Simulation summary

Calculations on In₂GaAlN₄ (indium gallium aluminum nitride) (P3m1) with HSEsol yield a calculated band gap of 1.5 eV. With PET-OMat-S (machine-learned potential), we obtain for WAs₂ (tungsten arsenide) (C2/m) (-2.4% biaxial strain in the (010) plane) an E_strain of 17.67 meV atom⁻¹ and a ⟨σ_∥⟩ (tension positive) of -6.861 GPa. Calculations on Mg₃P₂ (magnesium phosphide) (Pn3̄m) (+1.5% biaxial strain in the (111) plane) with r²SCAN yield a lowest zone-center optical phonon frequency (negative if imaginary) of 41.89 cm⁻¹. Calculations on GaAlNAs (Pmm2) (+1.5% uniaxial strain along [100]) with r²SCAN yield a longest As bond length in the first coordination shell of 2.378 Å and an average lateral strain of -0.474 %. Calculations on ordered Mg₀.₅Zn₀.₅O (P3m1) (-0.75% biaxial strain in the (0001) plane) with GGA-PBEsol yield a static dielectric constant κ of 7. Calculations on L10 NiFe (P4/mmm) (+0.5% biaxial strain in the (001) plane) with EAM (force field) yield an E_strain of 0.261 meV atom⁻¹ and a ⟨σ_∥⟩ (tension positive) of 0.790 GPa. With r2SCAN+rVV10, we obtain for SrSnO₂ (strontium tin oxide) (Cmc2₁) (remark: doubtful: it includes the strain energy of another functional's geometry) a formation energy per atom of -2.2 eV per atom. With optB88-vdW, we obtain for β-Mg₂Si an arithmetic mean of the Voigt and Reuss shear moduli of 47.95 GPa, a Young's modulus (Voigt–Reuss–Hill average) of 112.8 GPa, an elastic stiffness coefficient c11 of 121.6 GPa, an elastic stiffness coefficient c12 of 26.14 GPa and an elastic stiffness coefficient c44 of 48.11 GPa. Experimentally, Mg2Si (Fm-3m) has a shear modulus of 47.6 GPa (single crystal, isotropic average of measured single-crystal elastic constants), a Young's modulus of 120 GPa (antifluorite), a C11 of 121 GPa, a C12 of 22 GPa and a C44 of 46.4 GPa.